## Ga3AlP3As (Pm)
GFN1-xTB (tight binding) results
Debye temperature derived from elastic moduli: 362.6 K

## Hg$_5$ZnS$_6$ (P3m1), neutral S vacancy (VS) (site 2 of 6), 36-atom cell
r2SCANh+SOC results
computed widest band gap in the vicinity of the Fermi level: 0.885 eV
computed highest occupied to lowest unoccupied eigenvalue gap: 0.885 eV

## antifluorite magnesium methanide
HISS results
computed widest band gap in the vicinity of the Fermi level: 1.756 eV
computed highest occupied to lowest unoccupied eigenvalue gap: 1.756 eV

## Y2Pd6P3 (P31m), neutral P-on-Pd antisite (10-fold site), 33-atom cell
DFT (LDA) results
near-Fermi-level density of states (DOS, window half-width ≈ 0.4 eV): 0.422 states/eV per atom

## strontium orthogermanate (Fddd)
MACE-MPA-0 (machine-learned potential) results
formation energy: -2.67 eV/atom

## Mg$_3$LaAl$_8$ (P3), neutral antisite Mg on the Al sublattice (MgAl) (site 1 of 4), 36-atom cell, from the pure elements
OFR2 results
remark: doubtful: it includes the strain energy of another functional's geometry
formation energy E$_f$: 0.20 eV

## dilithium metasilicate (Cmc2$_1$)
DFT (r2SCAN) results
lattice constant a: 9.365 angstrom
b-axis lattice constant: 5.356 angstrom
lattice parameter c: 4.642 angstrom
density ρ: 2.567 g/cm³
mean nearest-neighbour distance: 1.718 angstrom
shortest interatomic distance: 1.596 angstrom
expt.: a = 9.394, b = 5.404, c = 4.649 Å (298 K, diffraction, on the paper's own axes), density 2.52 g/cm³

## (10$\bar{1}$0)-oriented Y$_2$ZrIr$_3$ surface (P6$_3$/mmc), 4.9 Å film
r2SCAN+SOC results
remark: doubtful: it includes the strain energy of another functional's geometry
surface energy σ: 1.87 J m⁻²